At the HSE06 level, Ba6SrHf(BO3)6 [R-3, #148] shows a computed energy band gap of 6.19 eV.
According to r²SCAN, Y2Ni9Ga [Cmmm, #65] has a compression modulus of 160 GPa.
According to HSE06, CuAuIn2Te2Se2 [C2, #5] has a computed energy band gap of 0.32 eV.
At the HSE06 level, melilite-type Ba2ZnGe2OS6 shows a computed Eg^dir of 3.39 eV and a computed band gap including spin-orbit coupling of 3.35 eV.
Experiment gives RuSb2 (Pnnm) a band gap of 0.3 eV (powder, 300 K, thermal activation of conductivity). According to HSE06, marcasite-type RuSb2 [Pnnm, #58] has a computed energy band gap of 0.49 eV.
At the r2SCAN+rVV10 level, the (010) surface of ScInSe3 [Cmc21] shows a surface energy σ of 0.14 J m⁻².
According to r2SCAN+rVV10, MnGeBr4 [C2/m] has a mean atomic volume of 28.0 A^3/atom.
Experiment gives ThGa2 (P6/mmm) a volume of 22.17 Å³/atom (diffraction). At the r2SCAN+rVV10 level, ThGa2 [P6/mmm, #191] shows a mean atomic volume of 21.9 A^3/atom.
Experiment gives TaO2 (I41/a) a volume of 11.31 Å³/atom (diffraction). At the HSE06 level, TaO2 [I41/a, #88] (NSP calculation) shows a mean atomic volume of 11.7 A^3/atom.
According to the study of a defect in HSE06 (with r2SCAN's lattice and size correction), a bromine interstitial defect (Br_i) in Tm2TiO5 [Pnma, #62] (remark: 4f levels left out) has a donor level below the CBM (HSE06) of 3.63 eV, a HSE06 defect acceptor level above the VBM of 1.64 eV and a deepest defect energy level above the VBM or below the CBM, whichever is closer (DFT-HSE06) of 1.64 eV.
According to r2SCAN+U, at the ground state's structure, Sr2LaSbO6 [P21/c] has an estimated energy separation from the Ce³⁺ 5d state to the conduction band minimum of 0.04 eV.
According to r2SCAN+rVV10, AuScO2 [P63/mmc, #194] has a compression modulus of 155 GPa.